DFT results

1. Ga2SeTe2 in Cc, -1.5% biaxial strain parallel to (010): GW (G0W0@r2SCAN) calculated smallest direct gap 2.096 eV; vs measured: unstrained Ga2SeTe2 (defect zincblende with ordered vacancy planes, F-43m): band gap = 1.22 eV (optical transmission and reflectance)
2. monoclinic Cu2SiS3 in Cc, +2.4% uniaxial strain along [001]: DFT-r2SCAN volume 17.6 Å³/atom
3. RhAgCu2 in Fm-3m: PET-MAD-S 1.6 (machine-learned potential) volume 13.5 Å³/atom
4. MgZrIrRh in F-43m, in the unit cell of MgTiIrRh: DFT-HSE06 lowest optical phonon at the zone centre (negative if imaginary) 202.8 cm⁻¹